lanthanum zinc tin oxide La₂ZnSnO₆ (P4/mmm, #123) by GGA-PBEsol → enthalpy of formation -2.45 eV atom⁻¹
double perovskite WCuBa₂O₆ by r²SCAN (remark: doubtful: it includes the strain energy of another functional's geometry) → enthalpy of formation -2.51 eV atom⁻¹
Ga₄In₄P₃As₅ (P3m1, #156) by GGA-PBE → enthalpy of formation -0.26 eV atom⁻¹
Cd3InGaO6 (R3m) by SevenNet-l3i5 (machine-learned potential) → enthalpy of formation -1.18 eV atom⁻¹
Ni₂P₂S₃Se₃ (R3, #146) by LDA (remark: doubtful: it includes the strain energy of another functional's geometry) → enthalpy of formation -0.20 eV atom⁻¹
AlInB₂P₄ (R3m, #160) by PET-MAD-S 1.6 (machine-learned potential) → enthalpy of formation -0.15 eV atom⁻¹
Ag₆NBr₃ (Fm-3m, #225) by GGA-PBEsol → enthalpy of formation 0.24 eV atom⁻¹
β-Si3N4 (P63/m) by GGA-PBE → enthalpy of formation -1.10 eV atom⁻¹ [experiment: formation enthalpy = -828 kJ/mol (powder, 298.15 K, fluorine combustion calorimetry)]
Pb₄SSeTe₂ (P2/m, #10) by optB88-vdW → enthalpy of formation -0.56 eV atom⁻¹
A15 AuNb₃ by MACE-MPA-0 (machine-learned potential) → enthalpy of formation -0.10 eV atom⁻¹
In2PAs (P213) by r²SCAN (remark: doubtful: it includes the strain energy of another functional's geometry) → enthalpy of formation -0.24 eV atom⁻¹
Mo₃WS₇Se (P3m1, #156) by PBE+D3(BJ) → enthalpy of formation -0.95 eV atom⁻¹
Sn4S5Se3 (R3m) by GGA-PBE (remark: doubtful: it includes the strain energy of another functional's geometry) → enthalpy of formation -0.33 eV atom⁻¹
lanthanum aluminum antimonide La₆AlSb (P4/mmm, #123) by PET-OMat-S (machine-learned potential) → enthalpy of formation -0.39 eV atom⁻¹
AlScSi₂O₇ (C2, #5) by GGA-PBE (remark: doubtful: it includes the strain energy of another functional's geometry) → enthalpy of formation -2.97 eV atom⁻¹
Zr₂GeSiO₈ (I-4, #82) by AM05 (remark: doubtful: it includes the strain energy of another functional's geometry) → enthalpy of formation -2.95 eV atom⁻¹
FeCoSi4 (R-3m) by GGA-PBE → enthalpy of formation -0.36 eV atom⁻¹
Zr₃CN₂ (C2/m, #12), C2/m order with 50% unlike pairs by GGA-PBEsol → enthalpy of formation -1.66 eV atom⁻¹
intermetallic FeCo₂PtNi₄ (P4mm, #99) by GGA-PBE → enthalpy of formation -0.06 eV atom⁻¹
intermetallic RuPtMn₂ (F-43m, #216) by AM05 (remark: not the ground state; doubtful: it includes the strain energy of another functional's geometry) → enthalpy of formation 0.27 eV atom⁻¹
cubic strontium zirconium oxide (Pm-3m, #221) by GGA-PBE (remark: doubtful: it includes the strain energy of another functional's geometry) → enthalpy of formation -3.20 eV atom⁻¹ [experiment: SrZrO3 (Pnma): formation enthalpy = -1767.3 kJ/mol (298 K)]
TaSSe (R3m, #160) by LAK (remark: doubtful: it includes the strain energy of another functional's geometry) → enthalpy of formation -1.01 eV atom⁻¹
orthorhombic barium plumbate, started as Imma by vdW-DF → enthalpy of formation -1.89 eV atom⁻¹
manganese hafnium titanium oxide Mn₂HfTiO₆ (R3, #146) by LDA (remark: doubtful: it includes the strain energy of another functional's geometry) → enthalpy of formation -2.92 eV atom⁻¹
Al2YSc3O9 (P3m1) by MACE-MPA-0 (machine-learned potential) → enthalpy of formation -3.21 eV atom⁻¹
hafnium aluminum carbide Hf₅Al₂C₃ (R-3m, #166) by GGA-PBEsol → enthalpy of formation -0.80 eV atom⁻¹
calcium zinc oxide CaZn₃O₄ (P3m1, #156) by SevenNet-l3i5 (machine-learned potential) → enthalpy of formation -1.73 eV atom⁻¹
Cu7Ga (P2/m) by GGA-PBEsol (remark: doubtful: it includes the strain energy of another functional's geometry) → enthalpy of formation -0.02 eV atom⁻¹
Hf2SnSiO8 (I-4m2) by r²SCAN (remark: doubtful: it includes the strain energy of another functional's geometry) → enthalpy of formation -3.05 eV atom⁻¹
hafnium zirconium tin selenide HfZrSnSe₆ (P3m1, #156) by LAK (remark: doubtful: it includes the strain energy of another functional's geometry) → enthalpy of formation -1.09 eV atom⁻¹
aluminum indium gallium oxide AlInGa₂O₆ (R3, #146) by LDA → enthalpy of formation -2.33 eV atom⁻¹
zinc manganese telluride ZnMnTe₂ (R3m, #160) by GGA-PBE (remark: not the ground state) → enthalpy of formation -0.27 eV atom⁻¹